Calculations on the neutral point defect V_Zn (site 4 of 5) in Zn₅CaO₆ [P3m1] (36 atoms per supercell) with DFT (PBEsol) (remark: doubtful: the moment doesn't fit the electron count, so bands are partly filled on this k-mesh) yield a net spin magnetization integrated over the cell of 1.216 μ_B and a largest atomic spin magnetic moment of 0.240 μ_B.
Calculations on In substituting for Ge (site 2 of 2) in CdGeAs2 [Amm2] (1 in 8) with DFT (PBE) yield an electronic density of states near the Fermi level (within about 0.4 eV) of 0.294 states/eV per atom.
With PET-OMat-S (machine-learned potential), we obtain for SnGe₂CSi₈ [Cm] a polycrystalline shear wave velocity of 3.851 km s⁻¹ and an elastic-constant Debye temperature TD of 468.5 K.
Calculations on the neutral point defect V_Cr (site 1 of 2) in Cr₃WO₈ [Cmmm] (24 atoms per supercell) with DFT (PBE) yield an electronic density of states near the Fermi level (within about 0.4 eV) of 0.271 states/eV per atom, a net spin magnetization integrated over the cell of 10 μ_B and a largest atomic spin magnetic moment of 2.269 μ_B.
Calculations on the (010) Al₄InP₃As₂ surface [Cm] (thickness t = 6.0 Å) with PET-OMat-S (machine-learned potential) yield a surface formation energy of 0.76 J m⁻².
With DFT (PBE), we obtain for the (010) Ti₂ZrN₃ surface [Immm] (thickness t = 4.4 Å) a vacuum work function of 2.61 eV.
With DFT (PBE), we obtain for the (101̄1) rhombohedral Sb surface (thickness t = 10.8 Å) (remark: doubtful) an electronic density of states near the Fermi level (within about 0.2 eV) of 0.145 states/eV per atom.
With DFT (PBE), we obtain for the neutral point defect V_In in orthorhombic InLiSe₂ (32-atom cell, μi = μi(pure element)) a formation energy E_f of 4.01 eV.
With rSCAN, we obtain for VNbTa₁₀ [C2/m] an electronic density of states near the Fermi level (within about 0.4 eV) of 1.282 states/eV per atom.
Calculations on the point defect Ni_Co in CoSbS [P2₁3] (doped with 25% nickel) with DFT (PBEsol) yield a calculated largest energy gap near the Fermi level of 0.372 eV and a calculated gap between the highest occupied and lowest unoccupied levels of 0.000 eV. When undoped CoSbS (Pbca) is measured, the band gap is 0.69 eV (polycrystal, Arrhenius slope of the intrinsic resistivity above 700 K).
Calculations on the point defect Sb_Si (site 4 of 8) in TaTi₂ZrSi₈ [Pmm2] (doped with 6.25% antimony) with DFT (PBEsol) yield an electronic density of states near the Fermi level (within about 0.4 eV) of 0.403 states/eV per atom.
With HSEsol, we obtain for the (112̄0) Al₂PAs surface [R3m] (thickness t = 11.8 Å) a calculated smallest valence-to-conduction band gap at the same k-point of 2.148 eV.
With DFT-LDA, we obtain for RbK2B2Ta3O12 [Amm2] (remark: doubtful: it includes the strain energy of another functional's geometry) an E_mix (ref. K₃B₂Ta₃O₁₂ and Rb₃B₂Ta₃O₁₂, both P6̄2m) of 0.399 meV/atom.
Calculations on the point defect Pb_Ga (site 2 of 4) in Ga₄In₄SSe₇ [Pm] (doped with 12.5% lead) with PBE+D3(BJ) yield a unit-cell parameter a of 6.769 Å, a lattice constant b of 3.932 Å, a cell parameter along the c axis of 16.36 Å, an average distance from the impurity site to the 4 nearest atoms of 2.809 Å and a relative variation of the volume per atom of 2.566 %.
With DFT (PBEsol), we obtain for Co2NiSi6 [I4/mmm] an electronic density of states near the Fermi level (within about 0.4 eV) of 0.253 states/eV per atom.
With DFT (PBE), we obtain for Ti₂CN [R3̄m] an electronic density of states near the Fermi level (within about 0.4 eV) of 0.311 states/eV per atom.
Calculations on the neutral point defect Bᵢ in PdPt₆Li [P4/mmm] (32 atoms per supercell) with DFT (PBE) yield an electronic density of states near the Fermi level (within about 0.4 eV) of 0.990 states/eV per atom.
Calculations on the (101) AlZr₂ surface [I4/mcm] (thickness t = 4.2 Å) with r2SCAN meta-GGA yield a surface formation energy of 1.78 J m⁻².
Calculations on the neutral point defect K_Bi in Bi₂K [Fd3̄m] (24 atoms per supercell) with DFT-LDA (remark: doubtful: the k-mesh, or the interpolation on it, may be too coarse) yield an electronic density of states near the Fermi level (within about 0.4 eV) of 0.294 states/eV per atom.
Calculations on the (111) Si surface (15.7-Å-thick slab passivated with hydrogen) with DFT-LDA yield an IP of 4.84 eV.
Calculations on the point defect O_N (next to 3 Hf and 3 Zr) in Zr₂Hf₂CN₃ [R3̄m] (doped with 16.7% oxygen) with r²SCAN+rVV10 yield an electronic density of states near the Fermi level (within about 0.4 eV) of 0.286 states/eV per atom.
Calculations on a 2D sheet of CrCoS₂Br₂ [Pmm2] (1 layer thick) with rVV10 yield a net magnetic moment μ of 0.50 μ_B/atom.
Calculations on the point defect Sb_N (next to 5 Sc) in GaSc₃N₄ [Pm] (sublattice concentration 1/16) with vdW-DF-cx (remark: doubtful: it includes the strain energy of another functional's geometry) yield a substitution energy of 6.39 eV.
Calculations on the (100) Pd₂CaAs₂ surface [I4/mmm] (thickness t = 4.3 Å) with DFT-LDA (remark: doubtful) yield an electronic density of states near the Fermi level (within about 0.2 eV) of 0.435 states/eV per atom.
Calculations on the neutral point defect V_Ta in NbTaN₂ [Imm2] (32-atom cell, μi = μi(pure element)) with PW91 (remark: doubtful: it includes the strain energy of another functional's geometry) yield a formation energy E_f of 3.01 eV.
With DFT (PBE), we obtain for Ni₂RuSi₆ [Immm] (remark: without LO-TO splitting) a highest optical phonon frequency at Γ of 377 cm-1.
Calculations on the neutral point defect In_Al (site 2 of 3) in Al₃Ga₂InN₆ [P3m1] (36-atom cell, μi = μi(pure element)) with DFT (PBE) yield a formation energy E_f of 3.08 eV.
With DFT-LDA, we obtain for the point defect N_O (6-fold site) in antiferrodistortive TiSrO₃ (doped with 4.17% nitrogen) a unit-cell parameter a of 5.441 Å, a cell parameter along the c axis of 7.777 Å, an average distance from the impurity site to the 2 nearest atoms of 1.930 Å and a relative variation of the volume per atom of 0.549 %.
Calculations on the (010) HfWO₄ surface [Pmmm] (thickness t = 10.3 Å) with r2SCAN meta-GGA (remark: doubtful: it includes the strain energy of another functional's geometry) yield a surface formation energy of 1.24 J m⁻².
Calculations on a 2D sheet of FeMnSSe [Pmm2] (1 layer thick) with DFT-LDA (remark: doubtful) yield a vacuum work function of 4.60 eV.
With DFT (PBE), we obtain for the (010) RuMnP₂ surface [Pmc2₁] (thickness t = 12.2 Å) a ⟨dNN⟩ of 2.255 Å, a film thickness (nucleus to nucleus) of 11.16 Å and a smallest interatomic separation of 2.236 Å.
With MACE-MPA-0 (machine-learned potential), we obtain for BaSrZrTiO6 [F-43m] an incompressibility of 158 GPa.